Calculated properties

Zr$_2$ScFe$_2$Cu (I4mm), under biaxial strain of +1.2% in the (110) plane
functional: r2SCAN
density of states within about 0.4 eV of the Fermi energy: 0.597 states/eV per atom
strain energy: 3.619 meV atom⁻¹
mean biaxial stress (tension positive): 3.074 GPa

Ce$_2$PdIn$_8$ (P4/mmm), under uniaxial strain of +3% in the [100] direction
functional: r2SCAN
total magnetic moment per atom: 0.19 μB per atom

LaRhPtSi$_2$ (P4/nmm)
functional: HSE03
density of states within about 0.2 eV of the Fermi energy: 0.304 states/eV per atom

Ca$_2$LaInS$_4$ (Imma), ordering with Imma symmetry, 46% of pairs unlike
functional: TM
remark: doubtful: it includes the strain energy of another functional's geometry
formation enthalpy: -1.79 eV/atom

SrPbSn$_2$O$_6$ (I$\bar{4}$2m), under biaxial strain of +3% in the (100) plane
functional: PBEsol
remark: doubtful: two programs disagree under PBEsol
strain energy: 18.61 meV atom⁻¹

In$_2$Sb$_4$O$_8$BrCl (I4/mmm)
functional: r2SCAN
cell volume per atom: 15.5 Å3/atom

C16H16N2Se4 (P-1), on the lattice of C16H16N2S4
functional: LDA
calculated band gap E$_g$: 1.16 eV

Mg$_2$HgZnTe$_4$ (Pm)
functional: r2SCAN
calculated band gap E$_g$: 1.03 eV

CaCdC$_2$O$_6$ (R$\bar{3}$)
functional: r2SCAN
cell volume per atom: 12.0 Å3/atom

MgYNi4 (F-43m)
functional: mBEEF
density of states within about 0.2 eV of the Fermi energy: 0.652 states/eV per atom

Fe$_5$CoNi (R3m)
functional: PBEsol+DMFT
largest persistent d-electron local moment in the paramagnet: 0.969 Bohr magnetons
largest unscreened (instantaneous) d-shell local moment: 2.039 Bohr magnetons
quasiparticle mass enhancement: 2.008

RbScHf$_2$O$_6$ (P4/mmm)
functional: PBEsol
Debye temperature (elastic): 474.5 K

BiInF$_6$ (P$\bar{3}$)
functional: r2SCAN
hole conductivity effective mass (directional harmonic mean): 2.778 m_0
E − E(R$\bar{3}$ ordering): 4.303 meV atom⁻¹

ThSi2-type YSi2 (I41/amd), +1.2% biaxial strain in the (001) plane
functional: r2SCAN+D3(BJ)
cell volume per atom: 19.0 Å3/atom
measured: unstrained YSi2 (P6/mmm): volume = 17.53 Å³/atom (diffraction)

Y2CoWO6 (R-3), spins ferromagnetic
functional: r2SCAN+rVV10
largest single-site spin moment (m$_{max}$): 2.012 Bohr magnetons

ordered Sb$_{2}$S$_{0.5}$Se$_{0.5}$Te$_{2}$, 2D form
functional: r2SCAN
remark: doubtful
electron affinity: 4.09 eV

Mn$_4$VFeSn$_2$N$_2$ (I4/mmm), lattice parameters set to Mn$_4$VFeGe$_2$N$_2$ values
functional: PBEsol
remark: doubtful
total magnetic moment per atom: 0.36 μB per atom

MgGa$_2$SnO$_6$ (R3)
functional: HSE06
m$_e$*: 0.27 m_0

NaTiSe$_4$ (P2$_1$/c), under biaxial strain of +3% in the (010) plane
functional: r2SCAN
calculated band gap E$_g$: 1.23 eV

Ni$_2$Pd$_2$Sn$_3$ (Amm2), lattice parameters set to Ni$_2$Cu$_2$Sn$_3$ values
functional: r2SCAN
Debye temperature (elastic): 221.3 K

In$_2$BiS (P4/mmm)
functional: HISS
lowest zone-center optical phonon frequency (negative if imaginary): -106.0 1/cm

Br (elemental bromine) (C2/m)
functional: LDA
calculated band gap E$_g$: 0.17 eV

InGaZnO$_4$ (indium gallium zinc oxide) (R3m), under biaxial strain of +3% in the (11$\bar{2}$0) plane
functional: r2SCAN
calculated band gap E$_g$: 1.45 eV
measured: unstrained InGaZnO4 (R-3m): band gap = 3.5 eV (single crystal)

VRhCoIr (Pmmm), under biaxial strain of -1.6% in the (001) plane
functional: PBEsol
density of states within about 0.2 eV of the Fermi energy: 0.617 states/eV per atom
mean carrier speed at the Fermi energy: 4.147 10⁵ m/s
strain energy: 11.37 meV atom⁻¹
mean biaxial stress (tension positive): -9.217 GPa

LaAgW$_2$O$_8$ (silver lanthanum double tungstate) (I$\bar{4}$), under uniaxial strain of +1% in the [110] direction
functional: MACE-MPA-0 (machine-learned potential)
strain energy: 0.138 meV atom⁻¹
applied uniaxial stress (σ > 0 for tension): 0.298 GPa

Ni$_2$AuAl (P4/mmm)
functional: MS1
formation enthalpy: -0.36 eV/atom

VS$_2$H (R3m)
functional: RPA@r2SCAN
formation enthalpy: -0.70 eV/atom

PbSn$_2$ZnSe$_4$ (P2/m)
functional: PET-OMat-S (machine-learned potential)
remark: without LO-TO splitting
top zone-centre optical mode: 150 1/cm

CeCo3B2 (P6/mmm)
functional: WC
density of states within about 0.2 eV of the Fermi energy: 0.543 states/eV per atom

chalcopyrite CuAlS2 (I-42d), -2% biaxial strain in the (110) plane
functional: MACE-MPA-0 (machine-learned potential)
strain energy: 6.632 meV atom⁻¹
mean biaxial stress (tension positive): -2.831 GPa

MnPd$_3$ (P6$_3$/mmc)
functional: PET-OMat-S (machine-learned potential)
cell volume per atom: 15.1 Å3/atom
measured: MnPd3 (I4/mmm): volume = 14.83 Å³/atom (diffraction)

triclinic SnAg₂BeTe₄ (P1, triclinic)
functional: MACE-MPA-0 (machine-learned potential)
formation enthalpy: -0.20 eV/atom